DFT results

As measured, TiC (Fm-3m) has a = 4.32 Å. With vdW-DF2, we obtain for rock salt titanium(IV) carbide (Fm3̄m, no. 225) an a of 4.406 angstrom.
Experimentally, CsLu7Se11 (Cmce) has a = 15.849, b = 13.858, c = 19.509 Å (293 K, diffraction, on the paper's own axes). Calculations on orthorhombic cesium lutetium selenide (CsLu₇Se₁₁) (Cmce, no. 64) with rev-vdW-DF2 yield an a of 15.844 angstrom, a b of 13.845 angstrom and a unit cell dimension c of 19.489 angstrom.
Experimentally, AuSn (P63/mmc) has a = 4.323, c = 5.517 Å (δ). Calculations on delta-AuSn with vdW-DF-cx yield an a of 4.337 angstrom and a unit cell dimension c of 5.589 angstrom.
Experimentally, V3Ir (Pm-3n) has a = 4.79 Å (A15). With r²SCAN-L, we obtain for A15 V₃Ir an a of 4.773 angstrom.
With optB86b-vdW, we obtain for monoclinic Pb₄FeSb₆S₁₄ (P2₁/c, no. 14) an a of 3.887 angstrom, a b of 19.174 angstrom, a unit cell dimension c of 15.633 angstrom and an angle β between lattice vectors a and c of 90.51 °.
When SrS (Fm-3m) is measured, a = 6.02 Å (cubic). Calculations on rock-salt SrS (Fm-3m) with BLYP yield an a of 6.143 angstrom.
As measured, BiSCl (Pnma) has a = 7.75, b = 3.994, c = 9.976 Å (powder X-ray diffraction, on the paper's own axes). With r²SCAN+D3, we obtain for demicheleite-(Cl) (bismuth thiochloride) an a of 7.819 angstrom, a b of 3.990 angstrom and a unit cell dimension c of 9.926 angstrom.
With PBE, we obtain for KPb2Cl5 (P21/c) (remark: it relaxed far from the starting structure) an a of 8.956 angstrom, a b of 8.219 angstrom, a unit cell dimension c of 12.744 angstrom and an angle β between lattice vectors a and c of 90.36 °.
Experiment gives LuPd3 (Pm-3m) a = 4.036 Å (diffraction). With vdW-DF3-opt2, we obtain for LuPd3 (Pm-3m) an a of 4.048 angstrom.
In experiments on K3B6O10Cl (R3m), a = 10.062, c = 8.836 Å (X-ray diffraction). With SCAN, we obtain for rhombohedral KBOC (R3m, no. 160) an a of 10.041 angstrom and a unit cell dimension c of 8.824 angstrom.
Experiment gives Rh2S3 (Pbcn) a = 8.462, b = 5.985, c = 6.138 Å (diffraction, on the paper's own axes). Calculations on Rh2S3 (Pbcn) with OFR2 yield an a of 8.475 angstrom, a b of 5.987 angstrom and a unit cell dimension c of 6.138 angstrom.
Calculations on cubic Fe₂MnGa intermetallic (Fm3̄m, no. 225) with revPBE yield an a of 5.722 angstrom.
In the lab, BaSO4 (Pnma) shows a = 8.881, b = 5.454, c = 7.157 Å (293 K, diffraction, on the paper's own axes). Calculations on baryte (barium sulphate) with revTPSS yield an a of 8.938 angstrom, a b of 5.457 angstrom and a unit cell dimension c of 7.198 angstrom.
In experiments on Ca4PrO(BO3)3 (Cm), a = 8.135, b = 16.067, c = 3.602 Å (295 K, powder XRD, on the paper's own axes). Calculations on monoclinic PrCOB (Cm, no. 8) with r2SCAN yield an a of 8.139 angstrom, a b of 16.001 angstrom, a unit cell dimension c of 3.617 angstrom and an angle β between lattice vectors a and c of 101.40 °.
With MS2, we obtain for triclinic KAg₂SbS₃ (P1̄, no. 2) an a of 6.726 angstrom, a b of 9.423 angstrom, a unit cell dimension c of 10.948 angstrom, an angle between the b and c axes of 91.10 °, an angle β between lattice vectors a and c of 93.21 ° and an interaxial angle gamma of 90.64 °.
In the lab, CaF2 (Fm-3m) shows a = 5.464 Å (fluorite, 302 K, x-ray powder diffraction). Calculations on fluorite calcium difluoride with BEEF-vdW yield an a of 5.562 angstrom.